DFT results

## Ca2HoTaO6 (P21/c, #14)
DFT-r2SCAN results
bulk modulus: 157 GPa

## Nd2Ir2O7 (Fd-3m, #227), species: O2
DFT-r2SCAN results
energy to give off O2: 2.85 eV per molecule
mass that the first step gives off as O2: 4.5 %

## Ti4Ta2C5 (C2/m, #12)
DFT-r2SCAN results
density: 8.09 g/cm³
energy above competing phases: -25 meV/atom
cohesive energy: 7.57 eV/atom
states at Fermi level: 0.32 per eV per atom

## ZrOsGe (P-62m), (11-21) surface
the study of adsorption in HSE06 (starting from r²SCAN's structures) results
adsorption energy of H by HSE06: -1.42 eV

## La3Al5O12 garnet (110)
DFT-r2SCAN results
ionization potential: 6.07 eV

## Cd2Sn2As3P (C2, #5)
r²SCAN+rVV10 results
volume: 27.2 Å³ per atom

## Ag2HgSnSe4 (Pmn21, #31), carriers: electrons
HSE06 with spin-orbit coupling where it matters, over all directions results
mean electron mass: 0.07 electron masses

## MgBe2Se3 (Cc, #9)
r²SCAN+rVV10 results
energy of formation: -1.07 eV per atom

## Ag18CuN6Se5O18 (P3, #143)
DFT-r2SCAN results
volume: 14.5 Å³ per atom

## Y7GaCr8Te8O48 (011) (P-1, #2)
r²SCAN+U results
remark: may be polar
surface energy: 1.31 J/m²

## Gd(SeO3)Cl (Pnma, #62)
an estimate of Ce³⁺'s light (PBEsol ΔSCF and a learned potential's force constants) results
estimated Stokes shift of Ce³⁺: 0.19 eV
estimated width of each of Ce³⁺'s two emission bands at 300 K: 189 meV

## BaPr2PdO5 (P4/mbm), (101) surface
the study of adsorption in HSE06+D4 (starting from r²SCAN's structures) results
adsorption energy of H by HSE06+D4: -1.211 eV